First-principles data

## Al$_{2}$PtEu [R3m, #160]
DFT (PBEsol) results
remark: without LO-TO splitting
highest-frequency Γ mode without LO–TO splitting: 350 1/cm

## BiNiPd$_{6}$ [P4/mmm, #123], -1% uniaxial strain parallel to [001]
DFT (r2SCAN) results
remark: doubtful
μ$_{orb}$ of the most magnetic element: 0.062 Bohr magnetons
ΔE vs. the undeformed cell: 0.179 meV per atom
tension-positive uniaxial stress: -0.512 GPa

## Ga$_{2}$Au$_{4}$FeMn [P4/mmm, #123]
hybrid DFT (HSE06) results
density of states within about 0.2 eV of the Fermi energy: 0.246 states/eV per atom
near-E$_{F}$ spin polarization: -18.55 %
maximum site-projected spin moment: 4.401 Bohr magnetons

## AlCrLu$_{2}$O$_{6}$ [P4/mmm, #123]
DFT (PBEsol) results
remark: not the ground state
elastic stiffness c33: 446.1 GPa
elastic stiffness c44: 83.19 GPa
maximum site-projected spin moment: 2.291 Bohr magnetons
Voigt-Reuss-Hill Poisson ratio ν$_{VRH}$: 0.277
polycrystalline longitudinal sound velocity: 6.537 km s⁻¹
polycrystalline transverse sound velocity: 3.629 km s⁻¹

## Sb4SSeTe4 [#8]
r²SCAN+D3(BJ) results
conduction-band effective mass: 0.14 m_0

## scheelite SrWO4 [I41/a], -3.6% biaxial strain in the (110) plane
DD-RSH-CAM results
computed smallest direct gap: 7.511 eV

## WLuO$_{4}$ [Cmmm, #65]
DFT (r2SCAN) results
E$_{f}$: -2.82 eV/atom

## SnHgS$_{2}$ [Amm2, #38]
rev-vdW-DF2 results
E$_{f}$: -0.27 eV/atom

## Cu3CdHfO6 [R3m]
DFT (PBEsol) results
magnetic moment: 0.24 Bohr magnetons per atom

## NbFeBa$_{2}$O$_{6}$ [P4/mmm, #123], P4/mmm-type order, 33% pairs of dissimilar atoms
hybrid DFT (HSE06) results
magnetic moment: 0.50 Bohr magnetons per atom

## BiZrSr$_{2}$O$_{6}$ [P2$_{1}$/c, #14], +1.5% uniaxial strain parallel to [010]
DFT (r2SCAN) results
largest Sr–ligand distance in the first coordination shell: 2.975 Å
average lateral strain: -0.443 %

## C$_{3}$H$_{9}$ClSi [P2$_{1}$/m, #11], pressurized to 0.5 GPa
r²SCAN+D3(BJ) results
atomic volume: 10.2 Å3/atom
measured: C3H9ClSi (P21/m) at ambient pressure: volume = 11.72 Å³/atom (157 K, diffraction)